{"formula": "Ge1 N8 Si2 Sn3", "sg": "Cm", "case": "at 10 GPa", "xc": "GGA-PBEsol", "wavenumber of the lowest-lying optical phonon at the Brillouin zone centre (negative if imaginary) [cm-1]": 102.8, "relative permittivity εr (electronic contribution, averaged over directions)": 6.708, "direction-averaged n(0)": 2.590}
{"formula": "Hf9 Nb1 O3 Ta2", "sg": "P-3m1", "case": "-0.75% uniaxial strain along [0001]", "xc": "GGA-PBEsol", "density of electronic states g(E) within roughly 0.4 eV on either side of the Fermi level [states/eV per atom]": 0.667, "E(ε) − E(0) [meV atom⁻¹]": 0.875, "σ (uniaxial, tension positive) [GPa]": -1.987}
{"formula": "Br2 Co1 Cu1 I2", "sg": "P1", "xc": "MACE-MPA-0 (machine-learned potential)", "Voigt–Reuss–Hill shear modulus [GPa]": 4.06, "E_VRH [GPa]": 9.95, "maximum phonon frequency at Γ (simulation cell) [cm-1]": 223.2, "Poisson's ratio from the Hill-averaged bulk and shear moduli": 0.224, "vL (polycrystal) [km/s]": 1.658, "transverse acoustic velocity vT in polycrystalline form [km/s]": 0.989}
{"formula": "Li3 O1 P1 Se3", "sg": "Cm", "xc": "r²SCAN", "effective mass of electrons [m_e]": 1.01}
{"formula": "GeH3BCl5NSi", "sg": "P21/m", "xc": "rVV10", "mh* (harmonic average over directions) [m_e]": 2.369}
{"formula": "orthorhombic BeSiN2", "sg": "Pna21", "case": "-0.75% biaxial strain in the (001) plane", "xc": "HSE06", "calculated energy band gap [eV]": 6.5}
{"formula": "Hf2Ti3CN4", "sg": "I4mm", "case": "-3% biaxial strain in the (110) plane", "xc": "CHGNet 0.3.0 (machine-learned potential)", "cell volume per atom [Å^3/atom]": 10}
{"formula": "Gd1 Li1 S2", "sg": "R-3m", "xc": "GGA-PBEsol", "calculated density [g cm⁻³]": 4.734, "mean nearest-neighbour (NN) spacing [angstrom]": 2.710, "cell parameter a [angstrom]": 3.907, "c lattice constant [angstrom]": 18.17, "average distance from the Li site to its 6 nearest neighbors [angstrom]": 2.703}
{"formula": "yuanjiangite (AuSn)", "case": "+1.5% uniaxial strain along [0001]", "xc": "AM05", "cell volume per atom [Å^3/atom]": 23, "experiment": "unstrained AuSn (P63/mmc): volume = 22.35 Å³/atom (diffraction)"}
{"formula": "Au1 O7 Sc1 V2", "sg": "C2", "xc": "HSE06", "calculated density [g cm⁻³]": 4.948, "mean nearest-neighbour (NN) spacing [angstrom]": 1.768, "cell parameter a [angstrom]": 7.286, "length of lattice vector b [angstrom]": 8.420, "c lattice constant [angstrom]": 5.168, "conventional unit cell angle β [°]": 105.2}
{"formula": "N1 Nb1 Zr3", "sg": "Pm-3m", "xc": "r²SCAN", "remark": "doubtful: two programs disagree under PBEsol", "formation enthalpy [eV/atom]": -0.8}
{"formula": "La2 N3", "sg": "P-3m1", "xc": "GGA-PBEsol", "cell volume per atom [Å^3/atom]": 17}
{"formula": "Co3 W1", "sg": "P4/mmm", "xc": "MACE-MPA-0 (machine-learned potential)", "cell volume per atom [Å^3/atom]": 12, "experiment": "Co3 W1 (P63/mmc): volume = 11.69 Å³/atom (diffraction)"}
{"formula": "Pt2 Se3", "sg": "R-3m", "case": "-2% biaxial strain in the (0001) plane", "xc": "GFN1-xTB (tight binding)", "density of electronic states g(E) within roughly 0.2 eV on either side of the Fermi level [states/eV per atom]": 0.300}
{"formula": "Co1 Ru3 Sc2", "sg": "R-3m", "case": "-1% uniaxial strain along [0001]", "xc": "GGA-PBEsol", "cell volume per atom [Å^3/atom]": 15}
{"formula": "Cr1 Hf2 Pt1", "sg": "P4/mmm", "xc": "GGA-PBEsol", "wavenumber of the lowest-lying optical phonon at the Brillouin zone centre (negative if imaginary) [cm-1]": 89.07}
{"formula": "AlNbO4 (aluminum niobate)", "sg": "P21212", "case": "+0.5% biaxial strain in the (100) plane", "xc": "optPBE-vdW", "cell volume per atom [Å^3/atom]": 10}
{"formula": "FeSn2 (iron distannide)", "sg": "Fddd", "xc": "HSEsol", "cell volume per atom [Å^3/atom]": 19, "experiment": "FeSn2 (I4/mcm): volume = 18.92 Å³/atom (295 K, diffraction)"}
{"formula": "La2 Li1 Pt1", "sg": "Pmc21", "xc": "r²SCAN", "formation enthalpy [eV/atom]": -0.6}
{"formula": "Nb1 O7 Y3", "sg": "Cmcm", "case": "+1.6% biaxial strain in the (001) plane", "xc": "evGW0@r2SCAN", "calculated energy band gap [eV]": 5.0}
{"formula": "Ag1 Cu3 Pd5", "sg": "I-4m2", "xc": "GGA-PBEsol", "cell volume per atom [Å^3/atom]": 16}
{"formula": "NbAs (niobium arsenide)", "sg": "I41md", "case": "on the lattice of NbP", "xc": "GGA-PBEsol", "bulk elastic modulus [GPa]": 268, "experiment": "NbAs (tetragonal, I41md): bulk modulus = 180 GPa (high-pressure XRD)"}
{"formula": "Fe3 Mn3 Ni4 Pt2", "sg": "P2/m", "xc": "SevenNet-l3i5 (machine-learned potential)", "remark": "doubtful: it relaxed to a cell whose proportions differ from the given one's by over 8%; without LO-TO splitting", "top zone-centre optical mode [cm-1]": 358}
{"formula": "Ge1 Pb3 Sn2", "sg": "P3m1", "xc": "r²SCAN", "cell volume per atom [Å^3/atom]": 36}